Computed values

Compound & Space group & System & Theory & Result & measured \\
\hline
sodium cadmium arsenide Na$_{5}$Cd$_{2}$As$_{3}$ & I4/mmm, #139 & neutral cadmium monovacancy (V$_{\mathrm{Cd}}$), 30-atom host supercell, chemical potentials taken from the elemental phases & DFT-PBEsol & formation energy 1.57 eV & - \\
indium aluminum phosphide In$_{4}$AlP$_{5}$ & I-4, #82 & - & DFT-PBE & calculated band gap 0.92 eV & Al0.2In0.8P (P63mc): band gap 1.8 eV (nanostructure, 300 K, broad cathodoluminescence peak assigned to the shell) \\